| crystal | symmetry | case | theory | remark | result | lab value |
|---|---|---|---|---|---|---|
| In3GaAl2N6 | P3m1 | - | HSE06@PBE | - | calculated band gap 1.23 eV | - |
| cubic PbTiO3 | Pm-3m | - | HSE06 | - | calculated band gap 2.75 eV | - |
| lead metagermanate | Cm, No. 8 | uniaxial [100] strain of +1% | LDA | - | longest distance from O to its first shell of neighbours 2.156 Å; mean transverse strain -0.078 % | - |
| cerium iron iridium phosphide CeFeIrP<sub>2</sub> | I-4m2, No. 119 | - | LDA | doubtful | density of states within about 0.2 eV of the Fermi level 1.011 states/eV per atom | - |
| CaPb2Sb2 | P-3m1 | - | LAK | doubtful: it includes the strain energy of another functional's geometry | formation energy -0.26 eV/atom | - |
| rhenium hafnium telluride ReHfTe<sub>4</sub> | P3m1, No. 156 | - | LDA | doubtful: it includes the strain energy of another functional's geometry | formation energy -0.21 eV/atom | - |
| ordered Cd<sub>0.5</sub>Zn<sub>0.5</sub>Se | P-4m2, No. 115 | - | LDA | - | energy relative to the R3m structure -12.16 meV/atom | - |
| zinc-blende Si<sub>0.5</sub>Ge<sub>0.5</sub> | - | - | SevenNet-l3i5 (machine-learned potential) | - | Vickers hardness (empirical estimate) 6.019 GPa; longitudinal speed of sound in a polycrystal 5.882 km/s; transverse speed of sound in a polycrystal 3.229 km/s; elastic Debye temperature 383.2 K | - |
| hcp silver | P6<sub>3</sub>/mmc, No. 194 | - | optB86b-vdW | - | density of states within about 0.2 eV of the Fermi level 0.286 states/eV per atom; mean Fermi velocity 13.26 10⁵ m/s | - |
| barium zirconium titanium oxide Ba<sub>3</sub>ZrTi<sub>2</sub>O<sub>9</sub> | P4mm, No. 99 | uniaxial [100] strain of +3% | MACE-MPA-0 (machine-learned potential) | - | energy relative to the unstrained cell 6.943 meV/atom; uniaxial stress, positive in tension 5.307 GPa | - |
| Zr<sub>2</sub>NiAuIn intermetallic | Cmmm, No. 65 | [001], [010] shear strain component = +2.4% | PBE | - | density of states within about 0.2 eV of the Fermi level 0.588 states/eV per atom | - |
| ZrSnS2Se2 | - | sheet | PET-OMat-S (machine-learned potential) | without LO-TO splitting | highest zone-center phonon 311 cm-1 | - |
| ordered Cd<sub>0.25</sub>Zn<sub>0.75</sub>O | Pm, No. 6 | - | PBE | - | formation energy -1.31 eV/atom | - |
| carbon | - | atomically thin sheet | PBE+D3(BJ) | doubtful | work function 4.25 eV | - |
| MnSe | Pmc21 | -1% uniaxial strain along [100] | LDA | - | volume 21.5 Å³/atom | unstrained MnSe (P63mc): volume 24.70 Å³/atom (diffraction) |
| Ti3MoN2 | Imm2 | +1.5% uniaxial strain along [010] | PET-OMAD-S (machine-learned potential) | - | volume 12.1 Å³/atom | - |
| CoCu intermetallic | P-6m2, No. 187 | -2.4% (11-20) biaxial strain, out-of-plane dimension fixed | PBEsol | - | mean distance to the nearest neighbour 2.415 Å; shortest distance from Cu to its first shell of neighbours 2.415 Å; longest distance from Cu to its first shell of neighbours 2.480 Å | - |
| KSbO<sub>2</sub> | C2/c, No. 15 | - | PBE | - | calculated smallest direct gap 1.866 eV | - |
| tantalum pentoxide | Pmmn, No. 59 | +1.5% isotropic strain within the (001) plane | PBEsol | - | lattice constant a 3.903 Å; lattice constant b 13.21 Å; lattice constant c 3.859 Å; density 7.376 g/cm³; mean distance to the nearest neighbour 1.955 Å; shortest distance from Ta to its first shell of neighbours 1.929 Å | unstrained Ta2O5 (phase not stated): density 8.2 g/cm³ (given as specific gravity) |
| ordered Sn<sub>0.5</sub>Si<sub>0.5</sub>O<sub>2</sub> | Cc, No. 9 | -1.5% strain along [100], no Poisson relaxation | PBE | doubtful | hole mass (harmonic mean over directions) 5.491 m_e | - |
| zirconium tungsten nitride ZrW<sub>5</sub>N<sub>6</sub> | C2/m, No. 12 | lattice parameters set to ZrNb<sub>5</sub>N<sub>6</sub> values | PBEsol | - | density of states within about 0.4 eV of the Fermi level 0.552 states/eV per atom | - |
| zirconium ditelluride | P-3m1, No. 164 | +1.5% (0001) biaxial strain, out-of-plane dimension fixed | LDA (VWN) | - | calculated band gap 0.00 eV | - |
| ordered Ba<sub>0.5</sub>Sr<sub>0.5</sub>Hf<sub>0.5</sub>Zr<sub>0.5</sub>O<sub>3</sub> | F-43m, No. 216 | - | PBE | doubtful: it includes the strain energy of another functional's geometry | formation energy -3.32 eV/atom | - |
| bismuth iron aluminum oxide Bi<sub>2</sub>FeAlO<sub>6</sub> | R-3, No. 148 | +2% isotropic strain within the (0001) plane | PBEsol | - | magnetic moment 0.50 μB/atom | - |
| NbSi<sub>7</sub>C<sub>8</sub> | P3m1, No. 156 | - | PW91 | - | density of states within about 0.4 eV of the Fermi level 0.129 states/eV per atom | - |
| Cd6S3Se2Te | Cm | -1% uniaxial strain along [100] | HSE06@PBE | - | calculated smallest direct gap 1.254 eV | - |
| molybdenum iron boride MoFeB<sub>8</sub> | C2/m, No. 12 | uniaxial [010] strain of -0.75% | PBE | - | longest distance from B to its first shell of neighbours 2.032 Å; mean transverse strain 0.129 % | - |
| B<sub>2</sub>NP | P-6m2, No. 187 | - | LDA | - | shear modulus (Hill average) 50.16 GPa; Young's modulus (Hill average) 128.0 GPa; elastic constant C11 480.3 GPa; elastic constant C12 222.9 GPa; elastic constant C13 1.22 GPa; elastic constant C33 32.12 GPa | - |
| gold(III) oxide | Fdd2, No. 43 | - | HSE06@PBE | - | calculated band gap 2.44 eV | - |
| Ba3ZnP2O | P4/mmm | - | PBEsol+U | - | volume 30.0 Å³/atom | - |
| barium titanate | Cmcm, No. 63 | at p = 4 GPa | PBEsol+U | - | calculated band gap 1.98 eV | BaTiO3 (tetragonal, P4mm) at ambient pressure: band gap 3.26 eV (298 K) |
| orthorhombic magnesium germanium nitride | - | - | PBEsol | - | hole mass (harmonic mean over directions) 0.553 m_e | - |